Pt3Pb2TeS in R3m, #160 was studied in PBEsol, where its calculated E_gap equals 0.00 eV. Within PBE+D3(BJ), ordered MgS0.5Te0.5 in R3m, #160 is found to have a calculated E_gap of 1.48 eV. Within LDA, a two-dimensional (2D) nanosheet of BiSbTe3 (bilayer, 180° twist, Te above subsurface Te) is found to have a calculated E_gap of 0.46 eV. In experiments on MgZnO2 (alloy, P63mc), the band gap is 4.5 eV (film). Within GW (G0W0@PBE), MgZnO2 in P3m1 (1 + 1 superlattice) is found to have a calculated E_gap of 3.30 eV. Within LAK, MgInNb6 in P-4m2, #115 ((2+2) SL) is found to have a calculated E_gap of 0.00 eV. Within PBE+D3(BJ), MgSO in R3m, #160 is found to have a calculated E_gap of 0.00 eV. A two-dimensional (2D) nanosheet of ordered In0.5Ga0.5Te was studied in MS2, where its calculated E_gap equals 1.62 eV. germanium (Ge) was studied in LAK, where its calculated E_gap equals 0.36 eV. TiCoSi in Pnma, #62 was studied in WC, where its calculated E_gap equals 0.00 eV. A two-dimensional (2D) nanosheet of SnSb2Te4 (double layer, interlayer rotation 180°, Te at the Sb top site) was studied in HSE06@PBE, where its calculated E_gap equals 0.59 eV. A two-dimensional (2D) nanosheet of ordered In0.5Ga0.5Se0.5Te0.5 (bilayer, parallel stacking, Te over In) was studied in HSEsol, where its calculated E_gap equals 1.61 eV. A sheet of ScBiSe2Te was studied in PBE+D3(BJ), where its calculated E_gap equals 1.45 eV.